Computed values

When TaNi$_{2}$Te$_{2}$ [No. 62] is calculated with r2SCAN+D3(BJ), the lattice parameter a is 6.408 Å, the lattice constant b is 3.557 Å, the unit-cell edge length c is 17.16 Å, the ρ is 9.402 g/cm^3, the mean nearest-neighbor separation is 2.499 Å and the avg. interlayer spacing is 8.579 Å. Experiment gives TaNi2Te2 (Pnma) a = 6.488, b = 3.566, c = 17.014 Å (diffraction, on the paper's own axes).
We ran r²SCAN on FrAlPo$_{2}$ [No. 15] and found that its formation enthalpy is -0.77 eV per atom.
When germanium on the oxygen site (site 3 of 3) in barium metaniobate [No. 55] (x_Ge = 8.33%) is calculated with HSE, the calculated max. energy gap near E$_{F}$ is 1.372 eV and the calculated occupied-unoccupied gap is 0.000 eV. In the lab, undoped BaNb2O6 (C2221) shows a band gap of 3.84 eV (powder, diffuse reflectance).
We ran HSE on a neutral O interstitial in ZnBi2MnO6 [R3] (30-atom cell, from the pure elements) and found that its defect formation enthalpy ΔH$_{f}$ is 1.32 eV.
When the (10$\bar{1}$0) surface plane of Cu$_{5}$In [No. 189] (7.9-Å-thick slab) is calculated with HISS (remark: doubtful), the electron work function is 4.44 eV.
When Ga$_{2}$SiSe [No. 122] is calculated with PET-OMAD-S (machine-learned potential), the C$_{44}$ is 40.76 GPa, the highest phonon frequency at q = 0 for the cell used in the calculation is 402.5 cm^-1, the Poisson's ratio (Voigt–Reuss–Hill average) is 0.271, the polycrystalline longitudinal sound velocity is 4.773 km/s, the isotropic aggregate V$_{S}$ is 2.677 km/s and the Debye temperature Θ$_{D}$ from the average sound velocity is 312.5 K.
We ran HSE on the (001) surface of Nb2VAu2 [I4/mmm] (15.2 Å film) and found that its calculated band gap is 0.00 eV.
We ran r2SCAN+SOC on Cu$_{5}$Sn [No. 155] and found that its average DOS within approximately ±0.4 eV of the Fermi level is 0.280 states/eV per atom.
When the (0 0 1) surface plane of Ni$_{6}$AuZn$_{5}$ [No. 10] (12.5-Å-thick slab) is calculated with HSE (remark: doubtful: the cells may differ in a second way, such as a distortion that only some of them made, so their differences needn't come from the stated change), the average DOS within approximately ±0.2 eV of the Fermi level is 0.291 states/eV per atom.
We ran HSEsol on CrSeI [No. 59] and found that its maximum site-projected spin moment is 3.140 μ_B.
When the (100) surface of MgZn2Te3 [I-4m2] (10.9 Å film) is calculated with MS0, the EA is 3.36 eV.
We ran rMS-RPBEl on palladium on the platinum site in Ir$_{2}$Pt [No. 139] (1 out of 9) (remark: doubtful: it includes the strain energy of another functional's geometry) and found that its ΔE$_{sub}$ is 0.10 eV.
When In2PAs [Cm] is calculated with r2SCAN+D3(BJ)-ATM, the calculated band gap is 0.53 eV.
When the (0 1 0) surface plane of Lu$_{3}$Ru$_{2}$Ge$_{3}$ [No. 63] (10.5-Å-thick slab) is calculated with r²SCAN, the γ$_{surf}$ is 1.18 J/m2.
When InAlAsSb [No. 160] is calculated with HSE, the calculated band gap is 0.34 eV.
When aluminum on the silicon site (site 1 of 4) in Ge$_{2}$Si$_{2}$C [No. 44] (1 out of 20) is calculated with LDA, the average DOS within approximately ±0.4 eV of the Fermi level is 0.113 states/eV per atom.
We ran r²SCAN on a neutral niobium monovacancy (site 5 of 5) in Nb$_{12}$Al$_{3}$Sn [No. 47] (cell size N$_{atoms}$ = 32) and found that its average DOS within approximately ±0.4 eV of the Fermi level is 1.017 states/eV per atom.
When Y$_{2}$Ir$_{3}$Rh [No. 166] is calculated with r²SCAN, the formation enthalpy is -0.86 eV per atom.
When the (3 1 1) surface plane of tellurium [No. 221] (10.5-Å-thick slab) is calculated with r²SCAN (remark: doubtful: the cells may differ in a second way, such as a distortion that only some of them made, so their differences needn't come from the stated change), the γ$_{surf}$ is 0.16 J/m2.
We ran HSE on neutral cobalt on the magnesium site in MgCo [No. 227] (cell size N$_{atoms}$ = 24) and found that its cell spin magnetic moment is 24.95 μ_B and its maximum site-projected spin moment is 2.179 μ_B.
We ran PBEsol+DMFT on zinc on the gallium site (5-fold site) in CaNiGa$_{6}$ [No. 123] (1 out of 24) and found that its long-time d-shell moment in the paramagnet (maximum over sites) is 0.030 μ_B and its max. d-shell μ$_{inst}$ is 0.961 μ_B.
When ordered Ta$_{0.75}$Nb$_{0.25}$Co$_{2}$ [No. 115] is calculated with r²SCAN, the average DOS within approximately ±0.4 eV of the Fermi level is 1.002 states/eV per atom, the spin polarization around the Fermi energy is 3.62 % and the maximum site-projected spin moment is 1.527 μ_B.
We ran GGA-PBEsol on the (010) surface of Sc3Ag2Ga4 [C2/m] (8.8 Å film) and found that its average DOS within approximately ±0.2 eV of the Fermi level is 0.616 states/eV per atom.
When the (0 1 0) surface plane of TiSiGe [No. 43] (8.6-Å-thick slab) is calculated with GGA-PBEsol, the γ$_{surf}$ is 1.96 J/m2.